Calculated properties

## C9H5F3MoO3 (P1), at 4 GPa
HSE06+D3(BJ) results
remark: without LO-TO splitting
highest-frequency Γ mode without LO–TO splitting: 3347 cm-1
experiment: C9H5F3MoO3 (P1) at ambient pressure: highest zone-centre phonon = 3126 cm⁻¹ (ATR infrared spectroscopy)